crystal, space group, system, theory, remark, result, measured
CsNa2S4V, "I-42m, tetragonal", -, r2SCAN, -, formation energy -1.28 eV per atom, -
Cd15PdTe15, Pc, (010) surface, "learned potential, on a structure that it relaxed and DFT didn't", -, "adsorption energy of O by a learned potential, on a structure that it relaxed and DFT didn't 1.90 eV; adsorption energy of S by a learned potential, on a structure that it relaxed and DFT didn't 0.56 eV; adsorption energy of O less that of S by a learned potential, on a structure that it relaxed and DFT didn't 1.34 eV", -
As4ClCs3O12Ta2, "P2_1/m, monoclinic", -, r2SCAN0, -, volume 19.8 Å³ per atom, -
CuIn6Ni2, "I4/mmm, tetragonal", -, r2SCAN, -, magnetic moment 0.00 μB per atom, -
Hg2Te4Ti, "I-4, tetragonal", point defect Cu_i, r2SCAN+rVV10, may include the filling of a band, binding energy of one added Cu atom 0.16 eV, -
L21 AlFe2V, -, -, TASK, -, computed excess of the least direct gap over the band gap in TASK 0.31 eV, -
(112) La2O6TiV surface, "P2_1/c, monoclinic", -, r2SCAN, -, ionization energy 3.17 eV, -
CsN6O6Zr9, "P-62m, hexagonal", -, r2SCAN, -, bulk modulus 88 GPa, -
AuC18Si17Ta36, "R3m, rhombohedral", -, r2SCAN, -, formation energy -0.56 eV per atom, -
gallium antimonate, "P2_1/c, monoclinic", -, r2SCAN, -, formation energy -1.79 eV per atom, -
(112) AlCu2Pt4Zn surface, "P4/mmm, tetragonal", -, r2SCAN, "on (112), O next to Al and Cu, H to Cu and Pt", energy of H2O's fragments side by side in r2SCAN -1.18 eV, -
(100) BrInPb2Te2 surface, "P2_1/m, monoclinic", -, r2SCAN+rVV10, -, surface energy 0.23 J/m², -
GaRb2Sb2, "Pnma, orthorhombic", -, r2SCAN+rVV10, -, formation energy -0.54 eV per atom, -
CsGaSb2, Cmme, -, r2SCAN+rVV10, -, computed band gap 0.10 eV, -
ruthenium dioxide, "Pbcn, orthorhombic", -, r2SCAN, -, computed band gap 0.00 eV, "RuO2 (phase not stated): band gap = 0 eV (metallic, no gap)"
Re4YZr, "P6_3mc, hexagonal", -, the RPA on formation and cohesion (on r2SCAN's orbitals), from hcp Zr, formation energy by the RPA -0.28 eV per atom, -
(001) Ba3HfN6Ti2 surface, "P4/nmm, tetragonal", -, r2SCAN, -, adsorption energy of whole CH4 in r2SCAN -0.12 eV, -
GaTaN2, P63/mmc, -, r2SCAN, -, volume 10.0 Å³ per atom, -
(110) Al2SiTi surface, "I-4m2, tetragonal", -, r2SCAN, -, surface energy 1.54 J/m², -
(11-20) AuPb4Pt3 surface, "P-3m1, trigonal", -, r2SCAN, -, surface energy 0.69 J/m², -
Ca2FeNbO6, "P2_1/c, monoclinic", -, r2SCAN+U, -, magnetic moment 0.00 μB per atom, -
NaNbSe2, P63/mmc, -, r2SCAN+rVV10, -, volume 20.1 Å³ per atom, volume = 20.10 Å³/atom (diffraction)
(001) LuN2Ti2 surface, "Immm, orthorhombic", -, PBEsol, -, surface energy 1.96 J/m², -
Ba6GdNaO24Ti6Zr2, "Cm, monoclinic", -, r2SCAN, the magnetic order is undecided, largest atomic moment 6.89 μB; magnetisation 0.15 T; lead of parallel spins over the best other order 0.0 meV per magnetic atom, -
(111) IrSn2 surface, "Cmce, orthorhombic", -, r2SCAN, -, surface energy 1.00 J/m², -
D03 trimanganese silicide, -, -, r2SCAN, -, density 7.12 g/cm³; energy above competing phases 80 meV/atom; cohesive energy 3.79 eV/atom; states at Fermi level 0.52 per eV per atom, "density = 6.6 g/cm³ (cubic, theoretical density)"
CoFe2Sn, "Cmcm, orthorhombic", -, r2SCAN, -, computed band gap 0.00 eV, -
Sn2GeS6, P-31m, -, r2SCAN+rVV10, -, formation energy -0.43 eV per atom, -
Y4HfN5, C2/m, -, r2SCAN, -, magnetic moment 0.00 μB per atom, -
LiBaAlTe3, Cmcm, -, r2SCAN, -, volume 31.9 Å³ per atom, -
Ca9Cd2CoO36Zr12, "P1, triclinic", -, r2SCAN, -, volume 13.4 Å³ per atom, -
P4S3, Pnma, -, r2SCAN+rVV10, -, magnetic moment 0.00 μB per atom, -